Within r2SCAN meta-GGA, nickel monosilicide (NiSi) (#59) is found to have a volume of 11.3 Å³ per atom. Experimentally, NiSi (Pnma) has a volume of 12.10 Å³/atom (diffraction). KAuPo (I-4m2) was studied in r²SCAN+rVV10, where its formation energy equals -0.45 eV per atom. Within r2SCAN meta-GGA, post-perovskite NaOsO$_3$ is found to have a volume of 11.1 Å³ per atom. Within r2SCAN meta-GGA, cesium bromate (CsBrO$_3$) (#160) is found to have a magnetic moment of 0.00 μB per atom. Li<sub>6</sub>RbTe (P4/mmm) (element: Rb) was studied in PET-MAD, harmonic (on a structure that the potential relaxed and DFT didn't), where its lowest optical phonon at Γ (negative if imaginary) by a learned potential equals 37 cm⁻¹, its highest phonon at Γ without the LO shift by a learned potential equals 306 cm⁻¹, its lowest phonon among the waves that double the cell (negative if imaginary) by a learned potential equals -43 cm⁻¹, its most imaginary phonon (negative, or 0 if there is none) by a learned potential equals -43 cm⁻¹ and its top of the phonon spectrum by a learned potential equals 349 cm⁻¹. Ga$_3$Si$_5$P$_2$ (#25) was studied in r2SCAN meta-GGA, where its magnetic moment equals 0.00 μB per atom. Tl$_3$Bi (#166) was studied in r2SCAN meta-GGA, where its calculated band gap equals 0.00 eV. YRh$_2$Zn$_3$ (#28) was studied in DFT (PBEsol), where its volume equals 16.3 Å³ per atom. Within r2SCAN meta-GGA, NiAs-type platinum monobismuthide (#194) is found to have a density of 14.58 g/cm³, an energy above competing phases of -54 meV/atom, a cohesive energy of 4.26 eV/atom and a states at Fermi level of 0.44 per eV per atom. Within r²SCAN, of the electrons alone, at long wavelengths, Ba(N3)Cl (P21/m) is found to have a birefringence of 0.332 and a refractive index of 1.769. Within r²SCAN with independent particles and r²SCAN's gap, where absorption reaches 1 per μm, Na2PdSe2 (Cmc21) (gap: own, wavelength: 589, thickness: 500) (remark: by direct transitions alone, 0.51 eV above the indirect gap) is found to have a photon energy at which absorption reaches 1 per μm of 1.43 eV. Within r²SCAN+D4, averaged at 300 K, bismuth bromide (BiBr$_3$) (#63) is found to have a mean hole mass of 1.49 mₑ. Within r²SCAN+rVV10, CsMnAuTe$_2$ (#67) is found to have a density-of-states mass of the electrons of 0.65 mₑ, an electron mass in the lightest direction of 0.54 mₑ, an electron mass in the heaviest direction of 0.82 mₑ, an electrons' distance to the next band at their edge of 0.19 eV, a density-of-states mass of the holes of 2.17 mₑ and a hole mass in the lightest direction of 0.92 mₑ. Within G0W0 from r²SCAN, KMgP (#129) is found to have a calculated least direct gap by G0W0 with spin-orbit coupling of 3.07 eV and a calculated excess of the least direct gap over the band gap by G0W0 with spin-orbit coupling of 0.04 eV. Within r²SCAN+rVV10, LaLiSiS4 (Ama2, #40) is found to have a hole mass in the heaviest direction of 1.63 mₑ, a holes' distance to the next band at their edge of 0.05 eV, an electrons' least distance to the next band, among the states near their edge of 0.32 eV and a holes' least distance to the next band, among the states near their edge of 0.01 eV. ZrO2 (Pbcn) was studied in r2SCAN meta-GGA, where its shear modulus equals 63 GPa and its Young's modulus equals 164 GPa. In the lab, ZrO2 (baddeleyite, P21/c) shows a shear modulus of 97 GPa. In the lab, ZrO2 (phase not stated) shows a Young's modulus of 200 GPa (ceramic, in tension).